DFT results

r2SCAN predicts that KNaH2S2 (No. 6) has a volume of 20.5 Å³/atom.
SevenNet-l3i5 (machine-learned potential) predicts that 10H-SiC (P3m1) (+3.6% biaxial strain in the (0001) plane, other dimensions held) has an energy relative to the unstrained cell of 42.74 meV/atom and a mean in-plane stress, positive in tension of 17.05 GPa.
PBEsol predicts that SrAl2TiO6 (No. 155) (remark: without LO-TO splitting) has a top optical phonon of 821 cm-1.
GW (G0W0 from LDA) gives stishovite (SiO2) (+4.5% [001]/[110] shear strain) a computed smallest direct gap of 8.209 eV. Experimentally, unstrained SiO2 (P42/mnm) has an optical gap of 8.75 eV (single crystal, 290 K, optical absorption threshold).
r2SCAN gives HfTi3N4 (Pm-3m) (on the lattice of Ti3CrN4) a density of states within about 0.2 eV of the Fermi level of 0.372 states/eV per atom.
SevenNet-l3i5 (machine-learned potential) predicts that Y3InGaN5 (No. 160) has an energy of formation of -0.97 eV/atom.
MS2 gives SnZnSe2 (No. 99) a density of states within about 0.2 eV of the Fermi level of 0.246 states/eV per atom and a mean Fermi velocity of 5.138 10⁵ m/s.
PBEsol gives CoNiSi2 (Pmn21) a volume of 11.6 Å³/atom.
PBE+D3(BJ) gives TaNbSSe3 (P3m1) (+3% biaxial strain in the (0001) plane) a lattice constant a of 3.496 Å, a lattice constant c of 23.99 Å, a density of 7.100 g/cm³, a mean distance to the nearest neighbour of 2.573 Å, a shortest distance from S to its first shell of neighbours of 2.494 Å and a longest distance from S to its first shell of neighbours of 2.496 Å.
mBJ predicts that YScInN3 (No. 8) (+1.5% [001]/[010] shear strain) has a mean electron mass of 0.47 m_e.
PBE predicts that CaC2-type SrC2 (uniaxial [110] strain of -1.5%) has a lowest optical phonon at the zone centre (negative if imaginary) of 177.3 cm⁻¹.
PBE gives rutile GeO2 (No. 136) (+3.38% [110]/[001] shear strain) a computed smallest direct gap of 1.653 eV. Experiment gives unstrained GeO2 (rutile, P42/mnm) a band gap of 4.68 eV.
LDA predicts that GaSe (No. 194) has a density of states at the Fermi level of 0.381 states/eV per atom and a mean Fermi velocity of 6.985 10⁵ m/s.
r2SCAN+D3(BJ) predicts that ordered Hf0.75Zr0.25Se2 (No. 2) has a hole mass (harmonic mean over directions) of 0.325 m_e and an energy relative to the C2/m order of -0.037 meV/atom.
LDA gives ZrSnSe4 (No. 10) (remark: doubtful: it includes the strain energy of another functional's geometry) an energy of formation of -0.78 eV/atom.
HSE06@PBE predicts that a nanosheet of AlNbAs2Br2 (strained +1.6% along both in-plane axes) (remark: doubtful) has an electron affinity of 4.57 eV.